DFT results

RuNiP$_{4}$ (P2$_{1}$) | r²SCAN (remark: without LO-TO splitting) | ω$_{max}$(Γ) 494 cm⁻¹
AgSb2Se3Cl (C2/m) | r2SCAN+rVV10 (remark: without LO-TO splitting) | ω$_{max}$(Γ) 238 cm⁻¹
NbLi$_{3}$OCl$_{5}$ (P2/m) | r2SCAN+rVV10 (remark: without LO-TO splitting) | ω$_{max}$(Γ) 427 cm⁻¹
Rb2Y2W3O13 (C2/c) | r²SCAN (remark: without LO-TO splitting) | ω$_{max}$(Γ) 978 cm⁻¹
AcBiO2Se (Cm) | r²SCAN (remark: without LO-TO splitting) | ω$_{max}$(Γ) 454 cm⁻¹
InTl$_{2}$Br$_{2}$Cl (P$\bar{3}$m1) | r2SCAN+rVV10 (remark: without LO-TO splitting) | ω$_{max}$(Γ) 106 cm⁻¹
Zn$_{4}$CdSe$_{5}$ (I$\bar{4}$m2) | r²SCAN (remark: without LO-TO splitting) | ω$_{max}$(Γ) 236 cm⁻¹
PbF4 (I4/mmm) | r²SCAN (remark: without LO-TO splitting) | ω$_{max}$(Γ) 602 cm⁻¹
Zn$_{2}$PI (I$\bar{4}$2d) | r2SCAN+rVV10 (remark: without LO-TO splitting) | ω$_{max}$(Γ) 412 cm⁻¹
Bi$_{2}$O$_{6}$C$_{4}$ (C2/m) | r2SCAN+rVV10 (remark: without LO-TO splitting) | ω$_{max}$(Γ) 1812 cm⁻¹
CaBeBr4 (Cmcm) | r²SCAN (remark: without LO-TO splitting) | ω$_{max}$(Γ) 586 cm⁻¹
GeOsS (Pmn2$_{1}$) | r²SCAN (remark: without LO-TO splitting) | ω$_{max}$(Γ) 447 cm⁻¹
SnHgRb$_{2}$Se$_{4}$ (I$\bar{4}$2m) | r²SCAN (remark: without LO-TO splitting) | ω$_{max}$(Γ) 237 cm⁻¹
KN3 (R-3m) | r2SCAN+rVV10 (remark: without LO-TO splitting) | ω$_{max}$(Γ) 2148 cm⁻¹; vs experimental value: KN3 (I4/mcm): highest zone-centre phonon 2030 cm⁻¹ (powder, IR spectroscopy)
InPb$_{2}$AgS$_{4}$ (C2/m) | r2SCAN+rVV10 (remark: without LO-TO splitting) | ω$_{max}$(Γ) 271 cm⁻¹
LuRhF6 (R-3) | r²SCAN (remark: without LO-TO splitting) | ω$_{max}$(Γ) 615 cm⁻¹